First-principles data

Task: estimate the PET-OMat-S (machine-learned potential) result for orthorhombic Fe$_6$NiCo [Cmmm, no. 65].
Answer: volume 11.4 Å³ per atom

Task: estimate the HSE06 result for Ag4Ge2S4TeSe [Cm] (+1% biaxial strain in the (001) plane).
Answer: calculated smallest direct gap 1.430 eV

Q: What does HSE06 give for trigonal Pb$_3$P$_2$Se$_6$ [P$\bar{3}$, no. 147] (+1% uniaxial strain parallel to [1$\bar{1}$00])?
A: The calculated band gap is 1.29 eV.

Task: estimate the PBEsol result for trigonal HgAsP [P3m1, no. 156].
Answer: lattice constant a 3.412 Å, lattice constant c 6.879 Å, density 7.339 g/cm³ and mean distance to the nearest neighbour 2.683 Å

Q: What does r2SCAN+D3(BJ) give for triclinic C$_{10}$H$_6$Cl$_2$AuI$_4$N$_2$ [P$\bar{1}$, no. 2] (-2% biaxial strain parallel to (001))?
A: The longest distance from H to its first shell of neighbours is 1.082 Å and the strain normal to the (001) plane is 3.242 %.

In experiments on CO2 (Pa-3) at ambient pressure, the volume is 14.82 Å³/atom (150 K, diffraction).
Task: estimate the vdW-DF3-opt1 result for tetragonal CO$_2$ [P4$_2$/mnm, no. 136] (at a pressure of 4 GPa).
Answer: volume 11.0 Å³ per atom

Task: estimate the SG4 result for tetragonal Ta$_5$Ti$_2$ [I4/mmm, no. 139] (-3.6% biaxial strain parallel to (100)).
Answer: density of states within about 0.2 eV of the Fermi level 1.620 states/eV per atom, energy relative to the unstrained cell 27.86 meV/atom and mean in-plane stress, positive in tension -6.226 GPa

Q: What does HSEsol give for hexagonal Mn$_2$SbN [P$\bar{6}$m2, no. 187] (remark: not the ground state)?
A: The calculated band gap is 0.00 eV.

Task: estimate the HSE06 result for monoclinic Mn$_2$Gd$_2$O$_7$ [C2/m, no. 12] (-1.2% uniaxial strain parallel to [100]).
Answer: largest spin moment on one atom 6.865 μB

Task: estimate the PBEsol result for orthorhombic ordered Hf$_{0.5}$Zr$_{1.5}$MoSi$_2$ [Amm2, no. 38] ((001) biaxial strain, ε$_∥$ = +2%, ε$_⊥$ = 0).
Answer: density of states within about 0.2 eV of the Fermi level 0.377 states/eV per atom, energy relative to the unstrained cell 16.34 meV/atom and mean in-plane stress, positive in tension 7.472 GPa

Task: estimate the MS2 result for cubic AlPtTcTi [F$\bar{4}$3m, no. 216] (remark: doubtful).
Answer: mean electron mass 0.51 electron masses

Task: estimate the r²SCAN result for W2Fe6SiGe3 [I4mm] (-1.2% biaxial strain in the (001) plane).
Answer: density of states within about 0.4 eV of the Fermi level 0.546 states/eV per atom, energy relative to the unstrained cell 4.851 meV/atom and mean in-plane stress, positive in tension -5.511 GPa